Crystal	Symmetry	Functional	Formation enthalpy [eV/atom]	measured
CsCl-type yttrium arsenide	-	RPA@r²SCAN	-1.20	YAs (Fm-3m): formation enthalpy = -324 kJ/mol (298 K, thermochemical tables)
Ta-Pt-Ga compound TaPt₆Ga	P4/mmm	PBEsol	-0.63	-